Computed values

Compound; Space group; System; observed; Functional; Remark; Result
Mn2AlB2 MAB phase; -; +2% axial strain in the [001] direction; unstrained Mn2AlB2 (Cmmm): band gap 0 eV (metallic, no gap); PBEsol; -; theoretical energy band gap 0.0 eV
Mo10Si6C; P-31m; -; -; r2SCAN; -; volume per atom 14 Å3/atom
ordered Ba0.5Sr1.5Ca2Bi2S; Amm2; -; -; HSE06; -; theoretical energy band gap 1.2 eV
Zr6RuRh; I4/mmm; biaxially strained by -3.6% in the (001) plane; -; r2SCAN; -; "cell parameter a 4.492 Å; c-axis length 15.58 Å; ρ_calc 7.938 g/cm^3; mean distance to the closest neighbouring atom 2.888 Å; shortest bond length from Zr to its first coordination sphere 2.807 Å; d_max from Zr to its first coordination shell 3.925 Å"
C10H4F3NO2S; P21/c; at 8 GPa; -; TASK; doubtful; directionally averaged hole effective mass (harmonic mean) 4.318 m_e
TiMoPt4; Pmmm; -; -; v2-sregTM; -; density of states N(E) averaged over approximately E_F ± 0.2 eV 0.611 states/eV per atom
YTaN2O; P4mm; -; -; PET-MAD-S 1.6+D3(BJ) (machine-learned potential); doubtful: it relaxed to a cell whose proportions differ from the given one's by over 8%; volume per atom 13 Å3/atom
SrPt2GaAl; I-4m2; -; -; PBEsol; -; volume per atom 20 Å3/atom
Cu2ZnGeS4; Ama2; -; -; PBEsol; -; directionally averaged hole effective mass (harmonic mean) 0.266 m_e
Na2HgSnS2Te2; Fmm2; -; -; r2SCAN; -; theoretical E_g^dir 0.491 eV
monoclinic ferrocene (C10H10Fe); -; at 3 GPa; -; evGW0@r2SCAN; -; theoretical E_g^dir 4.984 eV
Li7TaO6; R3; shear strain of +4.5% between the [11-20] and [1-100] directions; -; PBEsol; -; "directionally averaged hole effective mass (harmonic mean) 1.161 m_e; strain-induced change in total energy 2.917 meV atom⁻¹; shear stress component 2.249 GPa"
MnZnGa4O8; F-43m; biaxially strained by +1% in the (111) plane; -; PBEsol; doubtful; directionally averaged hole effective mass (harmonic mean) 3.612 m_e
C18H12P4; P-1; -; -; optB88-vdW; -; electron band mass 1.11 m_e
Mg2Nb2O7; C2/m; -; -; HSE06; -; "cell parameter a 6.557 Å; lattice constant b 8.754 Å; c-axis length 5.269 Å; ρ_calc 3.890 g/cm^3; mean distance to the closest neighbouring atom 1.879 Å; conventional unit cell angle β 102.1 deg"
NaInS2; R-3m; -; volume 20.76 Å³/atom (diffraction); LDA; -; volume per atom 20 Å3/atom
PbRuO3; P21/m; at 8 GPa; -; r2SCAN+D3(BJ); -; theoretical E_g^dir 0.417 eV
CHCl3; P63; at 3 GPa; -; HSE06+D3; -; "theoretical E_g^dir 6.683 eV; directionally averaged hole effective mass (harmonic mean) 2.897 m_e"
A15 V3Pd; -; +1.5% axial strain in the [111] direction; unstrained V3Pd (A15, Pm-3n): band gap 0 eV (a metal, no gap); mBEEF; -; theoretical energy band gap 0.0 eV
MnNi2Co3; C2/m; -; -; PBEsol; -; ⟨d_NN⟩ (Ni site, 8-fold coordination) 2.448 Å
Ni3GeSe4; Fmm2; -; -; MACE-MPA-0 (machine-learned potential); -; volume per atom 20 Å3/atom
Ti6MnSb2; P-62m; -; -; PBEsol; -; formation energy -0.4 eV atom⁻¹
NaCu2VS4; P-42m; [110] axis strained by +2.4%, remaining dimensions unchanged; -; HSE06; -; "theoretical E_g^dir 2.205 eV; strain-induced change in total energy 1.882 meV atom⁻¹; stress along the uniaxial loading direction (positive for tension) 1.213 GPa"
Ti3IrCo2; P-3m1; +3% axial strain in the [1-100] direction; -; MACE-MPA-0 (machine-learned potential); -; "strain-induced change in total energy 4.360 meV atom⁻¹; stress along the uniaxial loading direction (positive for tension) 3.322 GPa"
HgMn3S2Te2; Cm; using the HgZn3S2Te2 cell parameters; -; PBEsol; -; "mean distance to the closest neighbouring atom 2.479 Å; ⟨d_NN⟩ (Mn site, 4-fold coordination) 2.481 Å"
SrMgSb; I4/mmm; -; -; r2SCAN; -; volume per atom 30 Å3/atom
Ba2Y2Sn2O; I4/mmm; -; -; PBEsol; -; theoretical energy band gap 0.0 eV
In4NAs3; P3m1; +3% axial strain in the [0001] direction; -; r2SCAN+rVV10; -; volume per atom 25 Å3/atom
RbPbRhF6; F-43m; -; -; PBEsol; -; electron band mass 0.78 m_e
Ba2UP2O10; C2/m; -; -; HLE16; -; theoretical energy band gap 1.4 eV
Ba2VO3H; Immm; -; -; HSE06; -; d_max from V to its first coordination shell 2.005 Å
MgScAl6; P4/mmm; biaxially strained by +0.5% in the (001) plane; -; revTPSS; -; "density of states N(E) averaged over approximately E_F ± 0.2 eV 0.414 states/eV per atom; strain-induced change in total energy 0.443 meV atom⁻¹; average in-plane stress (tensile positive) 0.858 GPa"